DFT results

r2SCAN run on IrZr3N [Cmcm] finished: shear modulus = 82 GPa, tensile modulus = 214 GPa
HSE06 run on Ag3GdBr6 [C2] finished: calculated electronic band gap = 3.3 eV
r2SCAN+rVV10 run on trirutile-type nickel tantalate finished: shear modulus = 94 GPa, tensile modulus = 247 GPa
r2SCAN0 run on Zr7BiSr8O24 [P-1] finished: calculated electronic band gap = 1.3 eV
GLLB-SC run on BeMgSi2P4 [I-4] finished: calculated bandgap E_g from the GLLB-SC potential = 2.30 eV
a hybrid's calculation of manganese's light (HSE06 ΔSCF on r2SCAN+U's structure, scaled to measurement) run on Al2CaSe4 [Cccm], ion: Mn2+, site: Ca finished: Mn²⁺ emission energy = 2.149 eV
HSE06 run on PaYO4 [I41/amd] finished: calculated direct band gap = 4.70 eV, calculated E_g (with SOC) = 4.47 eV
HSE06 run on Mo13O33 [C2] finished: density ρ = 4.92 g/cm³
r2SCAN run on Nd2CuSn6 [Cmmm], (131) surface finished: surface energy per unit area = 0.8 J m⁻²
r2SCAN run on Ga8O18B4 [Cm] finished: E_form = -2.2 eV per atom
r2SCAN run on Sn2FeLa6 [P-62m] finished: highest magnetic moment on any atom = 2.87 μB, μ_0M = 0.00 T, modulus of the electron spin polarization P(E_F) = 0.00 %, E(lowest non-FM order) − E(FM) = -248 meV per magnetic atom
r2SCAN+U run on ordered CrZr0.125Ti0.875F6 [I4/mmm] finished: density ρ = 2.89 g/cm³, energy above the convex hull of competing phases = 75 meV per atom
r2SCAN run on SnCd3Cu6Ge2S12 [I-42m], neutral vacancy on the sulfur sublattice finished: change in total cell magnetization due to one vacancy = 0.00 μB
HSE06 run on CuY2Se [Cmcm] finished: calculated electronic band gap = 0.0 eV
the study of doping limits (r2SCAN, against HSE06's band edges) run on yttrium disilicate [Fd-3m] finished: n-type doping limit (E_CBM − E_F) = 2.051 eV, p-type doping limit above the VBM = 1.50 eV
r2SCAN run on IrScO4 [P2/c] finished: magnetic moment per atom = 0.0 Bohr magnetons per atom
r2SCANh run on Ta11Ca8SbO38 [P2] finished: calculated electronic band gap = 4.3 eV
r2SCAN run on SnTi2CaO6 [Pmn21] finished: density ρ = 4.87 g/cm³, energy above the convex hull of competing phases = 97 meV per atom, energy of cohesion = 6.09 eV per atom
r2SCAN run on Ti7La8Sb8SiO48(0001) surface [P312] finished: surface energy per unit area = 1.3 J m⁻²
r2SCAN run on BiSc4Se3 [Pmmm] finished: magnetic moment per atom = 0.0 Bohr magnetons per atom
r2SCAN+rVV10 run on Cs2Sb3Te6(11-1) surface [C2/m] finished: surface energy per unit area = 0.2 J m⁻²
r2SCAN run on Ti7ReC16O48 [P-1] finished: cell volume per atom = 12 Å^3/atom
r2SCAN+rVV10 run on In2AgAsTe2 [I-4m2] finished: formation energy of the most stable exchange antisite pair = 0.66 eV
r2SCAN run on CuGe2As3(001) surface [Cc] finished: r2SCAN energy change on adsorption of H2O without dissociation = -0.32 eV